orthorhombic Cu₂PbTe₃ in No. 44 (at 2 GPa) was studied in PET-OMat-S (machine-learned potential), where its isotropic shear modulus μ (Hill approximation) equals 10.31 GPa, its E_VRH equals 29.05 GPa, its Poisson's ratio νH in the Hill approximation equals 0.409, its polycrystalline longitudinal sound velocity equals 3.128 km s⁻¹, its polycrystalline transverse sound velocity equals 1.230 km s⁻¹ and its ΘD (elastic) equals 134.9 K.

Within HSE, monoclinic ScAg₃As₂O₈ in No. 12 (+2.4% biaxial strain in the (100) plane, other dimensions held) is found to have a calculated bandgap energy of 2.72 eV.

tetragonal UMn₂Sn₂ in No. 139 was studied in r²SCAN (remark: not the ground state; doubtful), where its formation energy from the elements equals -0.08 eV per atom.

Within SOGGA, rhombohedral CoPd₂PtTe₆ in No. 148 is found to have a mean atomic volume of 21.9 Å3/atom.

Experiment gives TaB (Cmcm) a volume of 11.21 Å³/atom (diffraction). cubic TaB in No. 225 was studied in TPSS, where its mean atomic volume equals 12.0 Å3/atom.

Ga7N5P2 in I-4m2 (-1% uniaxial strain along [001]) was studied in r²SCAN, where its ⟨ε⊥⟩ equals 0.345 %.

Within GGA-PBEsol, orthorhombic MgLi₂SiS₄ in No. 39 is found to have a highest phonon frequency at q = 0 for the cell used in the calculation of 607.6 1/cm and an E − E(I4̄2m ordering) of 150.4 meV per atom.

FePtCo14 in Amm2 was studied in GGA-PBEsol, where its mean atomic volume equals 10.8 Å3/atom.

Within PET-OMAD-S (machine-learned potential), hexagonal BaPd₂ in No. 191 is found to have a bulk modulus K of 61 GPa.

rhombohedral Al₇P₄Sb₃ in No. 146 was studied in PET-OMat-S (machine-learned potential), where its formation energy from the elements equals -0.39 eV per atom.

Within GGA-PBEsol, Mn3Mg3Se2Te4 in Cm is found to have a formation energy from the elements of -0.46 eV per atom.

cubic NpCo₂ in No. 227 (+1.5% biaxial strain in the (001) plane) was studied in DFT-LDA, where its magnetization M equals 0.60 μ_B/atom.